| Crystal | Symmetry | System | Functional | Remark | Result | experiment |
|---|---|---|---|---|---|---|
| ReWSe₄ | No. 187 | - | DFT-LDA | doubtful: it includes the strain energy of another functional's geometry | formation energy -0.34 eV per atom | - |
| B2 AuZn | Pm-3m | -3.6% biaxial strain in the (001) plane | SevenNet-0 (machine-learned potential) | - | energy relative to the unstrained cell -1.688 meV/atom; mean in-plane stress, positive in tension 0.239 GPa | - |
| Ge₅SSe₂Te₂ | No. 8 | biaxial ε_∥ = -1.5%, (001) plane | DFT-LDA | - | computed band gap 0.21 eV | - |
| rock-salt yttrium monoselenide | - | at p = 2 GPa | vdW-DF-cx | - | volume 22.9 Å³ per atom | YSe (Fm-3m) at ambient pressure: volume = 23.76 Å³/atom (diffraction) |
| PtIrAgCu | P3m1 | - | MACE-MPA-0 (machine-learned potential) | - | shear modulus (Hill average) 59.21 GPa; Young's modulus (Hill average) 159.4 GPa; elastic constant C11 300.2 GPa; elastic constant C12 156.5 GPa; elastic constant C13 105.6 GPa; elastic constant C33 241.7 GPa | - |
| Ti₈CN₃ | No. 10 | +4.5% axial strain in the [010] direction | GGA-PBEsol | - | density of states within about 0.4 eV of the Fermi level 0.588 states/eV per atom; energy relative to the unstrained cell 27.00 meV/atom; uniaxial stress, positive in tension 15.24 GPa | - |
| NiMnLa₂O₆ | No. 225 | - | r²SCAN | - | lattice constant a 7.697 Å; density 7.100 g/cm³; mean distance to the nearest neighbour 2.058 Å | - |
| TiZrS₄ | No. 166 | - | GGA-PBEsol | - | volume 17.1 Å³ per atom | - |
| AuCoAs₂S₂ | No. 4 | biaxial ε_∥ = -3%, (010) plane | GGA-PBE | - | density of states within about 0.4 eV of the Fermi level 0.491 states/eV per atom; energy relative to the unstrained cell 19.64 meV/atom; mean in-plane stress, positive in tension -6.381 GPa | - |
| MoTiN₂ | No. 156 | - | GGA-PBE | - | formation energy -0.96 eV per atom | - |
| CdIn2Se4 | I-42m | - | GGA-PBE | - | lattice constant a 5.890 Å; lattice constant c 12.16 Å; density 5.179 g/cm³; mean distance to the nearest neighbour 2.651 Å; shortest distance from In to its first shell of neighbours 2.643 Å; longest distance from In to its first shell of neighbours 2.643 Å | CdIn2Se4 (P-42m): density = 5.54 g/cm³ (direct experimental density, not x-ray) |
| SnCu₄As | No. 99 | - | MACE-MPA-0 (machine-learned potential) | - | formation energy 0.03 eV per atom | - |